Simulation summary

DFT-r2SCAN predicts that WMn3Al4Si4 [P4/nmm, No. 129] has a shear modulus of 143 GPa and an elastic modulus (E) of 341 GPa.
r2SCAN+rVV10 predicts that Ru(SCN)2 [C2/m] has an average volume per atom of 15.2 Å³/atom.
DFT-r2SCAN predicts that the (101) surface of Ag2HgMoS4 [I-42m] (remark: perhaps lowered by a distortion) has a specific surface energy of 0.08 J m⁻².
r2SCAN+U gives NiGaO3 [P2_1/m, No. 11] an average volume per atom of 10.7 Å³/atom.
DFT-r2SCAN predicts that Mn2GaPo [P4/nmm, No. 129] has a B_0 of 25 GPa.
DFT-r2SCAN predicts that NaCa3MgAlIr2O12 [I4_1/a, No. 88] has a magnetic moment per atom of 0.00 μ_B/atom.
DFT-r2SCAN gives NiSn [P6_3/mmc, No. 194] a D_calc of 8.67 g/cc, an E_coh of 4.17 eV per atom and an electronic density of states at the Fermi level N(E_F) of 0.481 per eV per atom.
r2SCAN+U gives sodium manganate [Cmcm, No. 63] an average volume per atom of 13.4 Å³/atom.
r2SCAN with spin-orbit coupling, self-consistent gives Fe4CoBe2Si [I4/mcm, No. 140] a MCA constant K from self-consistent r2SCAN calculations of 0.20 MJ/m³ and a magnetocrystalline anisotropy energy (MAE) per magnetic atom from self-consistent r²SCAN calculations of 0.020 meV.
SCAN predicts that CsAlSe2 [C2/c] has an average volume per atom of 34.4 Å³/atom.
G0W0 with spin-orbit coupling predicts that Li2SnTe3 [Cmc2_1, No. 36] has a theoretical bandgap energy of 1.85 eV.
r2SCAN+rVV10 predicts that BaGe(BO3)2 [R-3c, No. 167] has a magnetic moment per atom of 0.00 μ_B/atom.
DFT-HSE06 predicts that La3Mg4Sb5O21 [P1, No. 1] has a theoretical bandgap energy of 3.51 eV.
HSE06+D3 predicts that TiV2S7 [P-1, No. 2] has a theoretical bandgap energy of 0.51 eV.
DFT-r2SCAN gives Mn2CoZn [P1, No. 1] (remark: the magnetic order is undecided) a magnetic moment per atom of 0.57 μ_B/atom.
DFT-r2SCAN gives TiCr2In [Pmma] a maximum local magnetic moment of 2.77 Bohr magnetons, a volume magnetization μ_0M of 0.00 T and a magnitude of the spin polarization at the Fermi level of 0.00 %.
DFT-r2SCAN predicts that CoMnCr2Te6 [P-31m, No. 162] has a maximum local magnetic moment of 4.13 Bohr magnetons, a volume magnetization μ_0M of 0.47 T, a magnitude of the spin polarization at the Fermi level of 64 % and a magnetic energy difference ΔE = E_other − E_FM (lowest-energy other order) of 36 meV per magnetic atom.
DFT-r2SCAN gives CsAgI2 [Cmc2_1, No. 36] a B_0 of 13 GPa.
DFT-r2SCAN gives LaPdBi [F-43m, No. 216] an average volume per atom of 27.7 Å³/atom.
DFT-r2SCAN gives Mn3FeSi4 [R3, No. 146] a formation energy from the elements of -0.32 eV per atom.
DFT-r2SCAN predicts that TaIr [Cmcm, No. 63] has an average volume per atom of 16.4 Å³/atom. Measurements on TaIr (Pmma) find a volume of 15.47 Å³/atom (diffraction).
DFT-r2SCAN predicts that TcRu3(010) [Pmm2, No. 25] has a specific surface energy of 2.79 J m⁻².
DFT-r2SCAN predicts that Ga2TiO2 [P-3m1, No. 164] has an average volume per atom of 16.6 Å³/atom.
DFT-r2SCAN gives Y7Ge [C2/m, No. 12] a D_calc of 4.63 g/cc, a formation energy ΔE_cp relative to the most competing phases of 48 meV/atom, an E_coh of 4.35 eV per atom and an electronic density of states at the Fermi level N(E_F) of 0.71 per eV per atom.